Formula  Space group  Theory  net spin moment [Bohr magnetons per atom]  measured
Sr₂YbTaO₆  P2₁/c  r²SCAN  0.00  -
Mg₂Ni₃Ga₄  Fmmm  r²SCAN  0.02  -
Tl₃AgU₂S₆  C2/m  r2SCAN+rVV10  0.00  -
Ba₃SrIr₂O₉  P3̄m1  r²SCAN  0.27  -
Rb4NpPu3O12  I4/mmm  r2SCAN+U  0.00  -
Mn₂FeRu  F4̄3m  r²SCAN  0.00  -
Np4Ru7Ge6  Im-3m  r²SCAN  0.65  -
NiIr2Se5  Cmcm  r2SCAN+rVV10  0.00  -
KMnS₂  C2/c  r²SCAN  0.00  -
K₃FeSe₃  P2₁/c  r2SCAN+rVV10  0.00  -
Ru₄CuGa₅  P4/mmm  r²SCAN  0.03  -
RbZnNpS₃  Cmcm  r2SCAN+rVV10  0.00  -
BaPtBi  P6₃/mmc  r2SCAN+rVV10  0.09  -
NbFeCoAl  F4̄3m  r²SCAN  0.00  -
LiCo₅Se₈  F4̄3m  r²SCAN  0.14  -
LuPuO₄  P4/mmm  r²SCAN  0.50  -
NbNi₂Ru  P4/mmm  r²SCAN  0.14  -
MnNpBr5  C2/c  r2SCAN+U+rVV10  1.29  -
FeNi  Cm  r²SCAN  1.79  FeNi (alloy, Fm-3m): saturation moment per atom 1.64 μB (magnetic induction)
Sc₃CoRuGa₄  P6̄  r²SCAN  0.00  -
CsRb2MnH6  Fm-3m  r²SCAN  0.20  -
SrCo₂(HAsO₄)(AsO₄)(OH)·H₂O  P2₁/c  r2SCAN+U  0.00  -
TiFe₄Ni₁₅  P4/mmm  r²SCAN  1.08  -
CsZnPuCl6  P312  r2SCAN+rVV10  0.56  -